La3Rh4P4 (space group Immm) by r²SCAN → compression modulus 137 GPa
CuCdIn (space group Fmmm) by r²SCAN → compression modulus 75 GPa
CsCl-type VFe by r²SCAN → compression modulus 112 GPa [expt.: bulk modulus 176 GPa (ultrasonic pulse-echo)]
NaTaO3 (space group Pnma) by r²SCAN → compression modulus 87 GPa
Ca6SnO8 (space group Fm-3m) by r²SCAN → compression modulus 108 GPa
Mg2(BO3)F (space group Pnma) by r²SCAN → compression modulus 132 GPa
Ga2Si2O7 (space group P-1) by r²SCAN → compression modulus 137 GPa
NiRh2 (space group Immm) by r²SCAN → compression modulus 238 GPa